The (0 1 1) surface of Ru2GeP (#11) was studied in DFT (r2SCAN), where its surface energy equals 1.74 J/m².

The (11-20) surface of CdAlSbTe (#160) was studied in DFT (r2SCAN), where its ionization potential equals 5.30 eV.

Within hybrid DFT (HSE06), Cu2MoO5 (#12) is found to have a computed band gap of 3.12 eV.

LaSb3S6 (P21/m) was studied in r2SCAN+rVV10, where its shear modulus equals 18 GPa and its Young's modulus equals 46 GPa.

Experimentally, Ni2CuSn (Fm-3m) has a volume of 13.05 Å³/atom (diffraction). Within DFT (r2SCAN), Ni2CuSn (#225) is found to have a volume of 12.9 Å³ per atom.

Li2Zn3F8 (#212) was studied in DFT (r2SCAN), where its formation energy equals -2.75 eV per atom.

Within DFT (r2SCAN), RhGa5 (#140) is found to have a volume of 16.7 Å³ per atom.

Within r2SCAN+rVV10, Li2Sn2Se3 (C2/m) is found to have a formation energy of -0.83 eV per atom.

Within DFT (r2SCAN), NbMoB3 (#63) is found to have a density of 7.61 g/cm³, an energy above competing phases of -6 meV/atom, a cohesive energy of 6.80 eV/atom and a states at Fermi level of 0.33 per eV per atom.

SrMgIn3 (#119) was studied in DFT (r2SCAN), where its product of λ and the phonons' mean square energy in r2SCAN, with any correction for spin-orbit coupling equals 46 meV² and its logarithmic mean energy of the phonons that couple in r2SCAN, with any correction for spin-orbit coupling equals 8.9 meV.

Within r2SCAN+U, CaTa4VO12 (P1) is found to have a shear modulus of 77 GPa and a Young's modulus of 191 GPa.

Within DFT (r2SCAN), SrCd3O4 (Imm2) is found to have a shear modulus of 25 GPa and a Young's modulus of 69 GPa.